Computed values

When Sr2Zn3Al5 (space group P-4m2) is calculated with PET-OMAD-S (machine-learned potential), the elastic stiffness c44 is 39.91 GPa, the Poisson's ratio (Hill) is 0.249, the longitudinal sound speed in the polycrystalline material is 4.862 km/s, the vt (polycrystal) is 2.812 km/s and the Debye temperature from elastic wave velocities is 339.4 K.

When Mn4CoNi7Al4 (space group P-43m) is calculated with DFT (PBEsol), the mass density is 7.138 g/cm3, the average nearest-neighbor distance is 2.465 angstrom, the lattice parameter a is 5.703 angstrom and the average Ni-site bond length (8 nearest neighbors) is 2.470 angstrom.

When Ag3AsSe4 (space group P-43m) is calculated with rSCAN, the formation enthalpy is -0.1 eV atom⁻¹.

We ran DFT (PBEsol) on MnFe2Co4Ni2 (space group P3m1) (remark: doubtful) and found that its bulk modulus B0 is 211 GPa.

We ran DFT (PBEsol) on UNiP2 (space group P4/nmm) (+1.5% biaxial strain parallel to (001)) and found that its mean density of states in a window of roughly ±0.2 eV centred on EF is 1.245 states/eV per atom, its spin polarization around the Fermi energy is 64.12 %, its maximum atom-resolved spin moment is 0.987 Bohr magnetons, its strain energy Es is 4.324 meV per atom and its mean in-plane normal stress in the tension-positive convention is 3.046 GPa.

We ran HSE06 hybrid DFT on NaSrHfNbO6 (space group P42/mmc) and found that its E − E(F-43m ordering) is 7.028 meV per atom.

When layered perovskite Sr2MoO4 (space group I4/mmm) (uniaxial strain ε = +1% along [001]) is calculated with r2SCAN meta-GGA, the mean density of states in a window of roughly ±0.2 eV centred on EF is 0.316 states/eV per atom, the strain energy Es is 0.842 meV per atom and the uniaxial tensile stress (negative in compression) is 2.009 GPa.

We ran MACE-MPA-0 (machine-learned potential) on scheelite-type strontium molybdate (space group I41/a) (at 12 GPa) and found that its volume is 13 Å³/atom. In the lab, SrMoO4 (I41/a) at ambient pressure shows a volume of 14.71 Å³/atom (diffraction).

We ran PET-OMAD-S (machine-learned potential) on ordered Ga0.5In0.5Bi (space group Ama2) and found that its minimum optical phonon frequency ω_min at the Γ point (imaginary modes negative) is 15.62 cm-1.

When Ti5Fe3 (space group Cmmm) is calculated with MACE-MPA-0 (machine-learned potential), the minimum optical phonon frequency ω_min at the Γ point (imaginary modes negative) is 156.6 cm-1.

When C10H6O6 (space group C2/c) (at 6 GPa) is calculated with rVV10, the calculated Eg^dir is 1.928 eV.

We ran DFT (PBEsol) on MgRh4Al3 (space group I4/mmm) and found that its mean density of states in a window of roughly ±0.4 eV centred on EF is 0.194 states/eV per atom and its E − E(P4/mmm ordering) is 2.799 meV per atom.